DFT results

* tetragonal Ti<sub>8</sub>Ni<sub>3</sub>Ag (P4/mmm): r²SCAN bulk modulus B<sub>0</sub> 142 GPa
* monoclinic Nb<sub>2</sub>Fe<sub>3</sub>Ni<sub>4</sub> (C2/m): SevenNet-l3i5 (machine-learned potential) lowest ω<sub>opt</sub>(Γ) (< 0 if imaginary) 75.35 cm-1
* rhombohedral Pd<sub>6</sub>BiAs (R-3m), uniaxial strain ε = +1.5% along [0001]: MS1 electronic density of states near the Fermi level (within about 0.2 eV) 0.631 states/eV per atom
* monoclinic silver tetrachloroaurate (AgAuCl<sub>4</sub>) (C2/m): r2SCAN+D3(BJ) mean atomic volume 26 Å^3/atom [experiment: AgAuCl4 (C2/c): volume 24.88 Å³/atom (diffraction)]
* triclinic C<sub>6</sub>H<sub>16</sub>O<sub>14</sub> (P-1), pressurized to 4 GPa: r2SCAN+D3(BJ) orientationally averaged effective hole mass (harmonic average) 1.852 m_0
* tetragonal LaTi<sub>2</sub>BiO<sub>6</sub> (I4mm): WC net spin moment 0.1 μB/atom
* TiZnGa2 (P4/mmm): HSE06 elastic constant C<sub>13</sub> 61.48 GPa, elastic constant C<sub>33</sub> 228.0 GPa, elastic constant C<sub>44</sub> 66.61 GPa, Poisson's ratio (Voigt–Reuss–Hill average) 0.229, v<sub>L</sub> (polycrystal) 5.541 km s⁻¹, polycrystalline transverse sound velocity 3.284 km s⁻¹
* orthorhombic Eu<sub>2</sub>MgZnAl<sub>6</sub> (C222), biaxial ε<sub>∥</sub> = -1.5%, (100) plane: r²SCAN net spin moment 1.4 μB/atom